First-principles data

- C15 Mo₂Zr: DFT-r2SCAN cell volume per atom 18.2 Å3/atom [measured: volume 17.92 Å³/atom (diffraction)]
- Ca₂Sr₂As₂O (I4/mmm, no. 139): DFT-r2SCAN cell volume per atom 24.6 Å3/atom
- GaNb₃C (Cmcm, no. 63): DFT-r2SCAN cell volume per atom 14.9 Å3/atom
- Cd₂GeSiAs₄ (I4̄, no. 82): DFT-r2SCAN cell volume per atom 24.6 Å3/atom
- TiFe (Pm-3m): DFT-r2SCAN cell volume per atom 12.7 Å3/atom [measured: volume 13.18 Å³/atom (diffraction)]
- TiK₂S₃ (C2/c, no. 15): DFT-r2SCAN cell volume per atom 26.6 Å3/atom
- Cu₂PdTi₂ (Immm, no. 71): DFT-r2SCAN cell volume per atom 14.1 Å3/atom
- SiAsS (C2/m): r2SCAN+rVV10 cell volume per atom 22.6 Å3/atom